Computed values

compound	symmetry	theory	remark	result	measured
Ba3Al4O9 (barium aluminum oxide)	#2	r2SCAN meta-GGA	-	linear pressure coefficient of Eg 45.7 meV/GPa; calculated band gap volume deformation potential -3.80 eV; calculated hydrostatic deformation potential of the lowest direct gap (dE/d ln V) -4.06 eV; inverse volume compressibility 83.0 GPa	-
19H-silicon carbide	-	r2SCAN meta-GGA	-	linear pressure coefficient of Eg 0.7 meV/GPa; calculated band gap volume deformation potential -0.17 eV; calculated hydrostatic deformation potential of the lowest direct gap (dE/d ln V) -0.42 eV; inverse volume compressibility 228 GPa	SiC (3C, F-43m): pressure slope of the gap = -4 meV/GPa (indirect gap, initial slope at zero pressure, corrected for TO(X) phonon shift, optical absorption); SiC (β (3C), F-43m): bulk modulus = 225 GPa (298 K, from elastic constants)
Mg2VSbO6	R3	r2SCAN meta-GGA	-	linear pressure coefficient of Eg -2.8 meV/GPa; calculated band gap volume deformation potential 0.52 eV; calculated hydrostatic deformation potential of the lowest direct gap (dE/d ln V) 0.48 eV; logarithmic volume derivative of the magnetic moment 0.12; inverse volume compressibility 186 GPa	-
Hf2(CN2)N2	P-3m1	r2SCAN meta-GGA	-	linear pressure coefficient of Eg 14.6 meV/GPa; calculated band gap volume deformation potential -2.61 eV; calculated hydrostatic deformation potential of the lowest direct gap (dE/d ln V) -2.71 eV; inverse volume compressibility 179 GPa	-
MgCr2HfS6 (magnesium chromium hafnium sulfide)	#146	r2SCAN meta-GGA	-	linear pressure coefficient of Eg 16.1 meV/GPa; calculated band gap volume deformation potential -1.46 eV; calculated hydrostatic deformation potential of the lowest direct gap (dE/d ln V) -0.69 eV; logarithmic volume derivative of the magnetic moment 0.46; inverse volume compressibility 90.8 GPa	-
Y2Se3	Fddd	r²SCAN+rVV10	-	linear pressure coefficient of Eg -78.7 meV/GPa; calculated band gap volume deformation potential 3.60 eV; calculated hydrostatic deformation potential of the lowest direct gap (dE/d ln V) 3.85 eV; inverse volume compressibility 45.7 GPa	-
rubidium hexafluorogermanate (Rb2GeF6)	#186	r2SCAN meta-GGA	-	linear pressure coefficient of Eg 108 meV/GPa; calculated band gap volume deformation potential -2.74 eV; calculated hydrostatic deformation potential of the lowest direct gap (dE/d ln V) -2.74 eV; inverse volume compressibility 25.3 GPa	-
Yb2ScNbO6 (ytterbium scandium niobium oxide)	#225	r2SCAN meta-GGA	-	linear pressure coefficient of Eg -1.5 meV/GPa; calculated band gap volume deformation potential 0.27 eV; calculated hydrostatic deformation potential of the lowest direct gap (dE/d ln V) 0.27 eV; inverse volume compressibility 175 GPa	-
monoclinic gallium(III) sulfide	-	r2SCAN meta-GGA	-	linear pressure coefficient of Eg 58.2 meV/GPa; calculated band gap volume deformation potential -2.11 eV; calculated hydrostatic deformation potential of the lowest direct gap (dE/d ln V) -2.11 eV; inverse volume compressibility 36.3 GPa	bulk modulus = 49 GPa (powder, high-pressure X-ray diffraction data of Lai et al.)
CuSeO4	P21/m	r2SCAN meta-GGA	-	linear pressure coefficient of Eg -56.4 meV/GPa; calculated band gap volume deformation potential 3.06 eV; calculated hydrostatic deformation potential of the lowest direct gap (dE/d ln V) 3.41 eV; logarithmic volume derivative of the magnetic moment -0.03; inverse volume compressibility 54.3 GPa	-
Ca3SiN3F	C2/c	r2SCAN meta-GGA	-	linear pressure coefficient of Eg 44.0 meV/GPa; calculated band gap volume deformation potential -4.22 eV; calculated hydrostatic deformation potential of the lowest direct gap (dE/d ln V) -4.92 eV; inverse volume compressibility 96.0 GPa	-
NdCrS3 (neodymium chromium sulfide)	#62	r2SCAN meta-GGA	4f levels left out; 4f moments left out	linear pressure coefficient of Eg -8.1 meV/GPa; calculated band gap volume deformation potential 0.76 eV; calculated hydrostatic deformation potential of the lowest direct gap (dE/d ln V) 0.76 eV; logarithmic volume derivative of the magnetic moment 0.31; inverse volume compressibility 93.6 GPa	-
Li-Sc-Ni-Sn compound LiScNiSn	#216	r2SCAN meta-GGA	-	linear pressure coefficient of Eg 15.5 meV/GPa; calculated band gap volume deformation potential -1.53 eV; calculated hydrostatic deformation potential of the lowest direct gap (dE/d ln V) -1.35 eV; inverse volume compressibility 98.6 GPa	-
NiScF6 (nickel scandium fluoride)	#148	r²SCAN+U	-	linear pressure coefficient of Eg -27.6 meV/GPa; calculated band gap volume deformation potential 0.52 eV; calculated hydrostatic deformation potential of the lowest direct gap (dE/d ln V) 0.60 eV; logarithmic volume derivative of the magnetic moment -0.01; inverse volume compressibility 18.9 GPa	-
K2EuNb5O15 (potassium europium niobium oxide)	#55	r2SCAN meta-GGA	-	linear pressure coefficient of Eg 6.9 meV/GPa; calculated band gap volume deformation potential -1.10 eV; calculated hydrostatic deformation potential of the lowest direct gap (dE/d ln V) -1.00 eV; logarithmic volume derivative of the magnetic moment 0.24; inverse volume compressibility 159 GPa	-
C24H26N4	#2	r²SCAN+rVV10	-	linear pressure coefficient of Eg -48.6 meV/GPa; calculated band gap volume deformation potential 0.54 eV; calculated hydrostatic deformation potential of the lowest direct gap (dE/d ln V) 0.58 eV; inverse volume compressibility 11.2 GPa	-